Calculated properties

When tantalum hemicarbide (Ta2C) (Pnma) is calculated with vdW-DF3-opt1, the V/N is 14 Å3/atom. When Ta2C (P-3m1) is measured, the volume is 13.77 Å³/atom (293 K, diffraction). We ran PET-OMAD-S (machine-learned potential) on MoNiSi (Pnma) and found that its V/N is 12 Å3/atom.